Computed values

r²SCAN predicts that a neutral Zn vacancy in Mg4ZnSe5 [R3m] has a vacancy-induced Δμ_tot of 0.00 μ_B.
r²SCAN gives a triclinic Ta₇Nb₈C₁₆Bi(031) slab [P1̄, no. 2] a WF of 3.5 eV.
HSE predicts that monoclinic RbEuAsSe₃ [P2₁/c, no. 14] has a calculated band gap of 1.8 eV.
PBE0 predicts that orthorhombic Sr₇Mg₁₆HgO₂₄ [Fmmm, no. 69] (no spin) has a mass per unit volume of 4.53 g/cm^3.
the study of a defect (r²SCAN, against HSE06's band edges) predicts that a gallium-on-silicon substitution in monoclinic ordered BeSiAs₁.₅P₀.₅ [C2, no. 5] has a ΔE_f of the defect at midgap under optimal growth conditions for its formation of 0.08 eV.
r²SCAN predicts that a monoclinic Sc₆GeS₃(001) slab [P2₁/m, no. 11] has a WF of 3.3 eV.
r²SCAN, at 300 K with vibrations predicts that MgNb2O6 [Pbcn] has a mean atomic volume at T = 300 K (r²SCAN, lattice vibrations included) of 11.47 Å^3/atom. Measurements on it find a volume of 11.31 Å³/atom (diffraction).
GGA-PBEsol predicts that TaMoN [P4/nmm] has a volume of 12 Å^3/atom. Experiment gives TaMoN (P4/nmm) a volume of 12.34 Å³/atom (diffraction).
r²SCAN predicts that Bi16AuSc15S48 [R3] has a volume of 24 Å^3/atom.
HSE gives orthorhombic CaHf₄N₆ [Cmcm, no. 63] a calculated E_g^dir of 1.51 eV and a calculated E_g^SOC of 1.51 eV.
a Pourbaix diagram (r²SCAN, with tabulated energies of ions and oxides) predicts that monoclinic Tb₂Ir₂Hg [C2/c, no. 15] (pH: 1) has a Pourbaix decomposition energy at pH 1 and 0.5 V of 2.67 eV atom⁻¹, an atomic fraction lost to dissolution or gas evolution at pH 1 and 0.5 V (excluding O and H) of 40 % and a volume ratio of oxygen-containing solid products to the parent phase at pH 1 and 0.5 V of 0.0.
HSE gives orthorhombic In₂AlN₃ [Cmc2₁, no. 36] a calculated E_g^dir of 2.10 eV, a calculated E_g^SOC of 2.10 eV, a mass per unit volume of 6.12 g/cm^3 and an energy relative to the most stable decomposition products of 63 meV/atom.